Computed values

Compound	Space group	Case	Method	Remark	Volume [Å³ per atom]	expt.
In2Ga2N3As	P3m1	at 4 GPa	PBE+D3(BJ)	-	15.4	-
trigonal Ag₂LiCl₂Br	#156	-1.5% biaxial strain in the (0001) plane	PBEsol	-	19.9	-
tetragonal Y₂O₂Se (yttrium oxyselenide)	#139	-	PBEsol	-	17.2	-
monoclinic ScInAlN₃	#8	-2.4% biaxial strain in the (001) plane	PBEsol	-	12.9	-
monoclinic Co₅Ge₂Si₃	#12	-	PBEsol	-	11.1	-
orthorhombic Sr₂SnTiO₆	#25	-	SevenNet-l3i5+D3(BJ) (machine-learned potential)	-	12.9	-
rhombohedral SnGe₃	#160	-1% biaxial strain in the (0001) plane	PBEsol	-	25.3	-
LaSb2	Cmce	-1.2% biaxial strain in the (001) plane	PBEsol	-	29.2	-
tetragonal Sr₂TiPbO₆	#87	-	MACE-MPA-0 (machine-learned potential)	-	13.7	-
orthorhombic Cr₄PtC₂P	#72	-	PBE	-	10.5	-
Cr3Si	Pm-3n	at 16 GPa	SevenNet-0 (machine-learned potential)	-	10.8	Cr3Si (Pm-3n) at ambient pressure: volume = 11.81 Å³/atom (diffraction)
βII-lithium orthovanadate	-	-	RPBE	-	11.6	volume = 10.65 Å³/atom (diffraction)
trigonal Cu₂CdSnO₄	#164	at 3 GPa	LDA	-	11.7	-
trigonal TaSi₃C₄	#156	+0.8% uniaxial strain along [11-20]	PBEsol	-	11.3	-
orthorhombic MoCrO₆	#38	+0.75% biaxial strain in the (001) plane	PBEsol	-	13.8	-
HfCoGa5	P4/mmm	-	MACE-MPA-0 (machine-learned potential)	-	16.0	-
GeBr4	P-43m	+3% biaxial strain in the (001) plane	r2SCAN+D3(BJ)	-	37.5	unstrained GeBr4 (P21/c): volume = 34.68 Å³/atom (93 K, diffraction)
trigonal Pb₂CdSeTe₂	#164	-	PET-OMat-S (machine-learned potential)	-	31.3	-
Y2Sc4InN7	R3m	+1% biaxial strain in the (11-20) plane	PBE	-	12.8	-
FeNiN	P4/mmm	+1% biaxial strain in the (001) plane	PBEsol	-	9.4	-
rhombohedral MgTi₄O₈	#166	+1.6% biaxial strain in the (0001) plane	MACE-MPA-0 (machine-learned potential)	-	11.9	-
monoclinic ZnV₂O₆ (zinc metavanadate)	#12	-	PBE	doubtful: this method may have relaxed the cell to another structure than the given one	13.5	ZnV2O6 (C2): volume = 11.07 Å³/atom (diffraction)
orthorhombic Ti₄Si₃Ge	#47	+2% biaxial strain in the (010) plane	PET-OMat-S (machine-learned potential)	-	15.1	-
rhombohedral Mg₄CdO₅	#166	-	PBE	-	10.4	-
RbAu4In2	I4/mcm	-	PET-MAD-S 1.6 (machine-learned potential)	-	24.0	volume = 23.06 Å³/atom (293 K, diffraction)
AlAs (aluminum arsenide)	-	-	PBEsol+D3(BJ)	-	22.6	volume = 22.67 Å³/atom (diffraction)
spinel Y₂CdS₄	#227	-	r2SCAN	-	25.4	-
monoclinic GaAlAsP	#8	+1.5% uniaxial strain along [100]	GFN1-xTB (tight binding)	-	22.4	-
orthorhombic YSc₃InN₅	#65	-	PBEsol	-	12.2	-
tetragonal CsLiAu₂Cl₆	#119	at 4.5 GPa	PBEsol	-	23.7	-
monoclinic SnSSe	#12	-	LDA	-	23.1	-
Ag3Cu3Sn2	Pmm2	-1.5% biaxial strain in the (100) plane	PET-MAD-S 1.6 (machine-learned potential)	-	16.3	-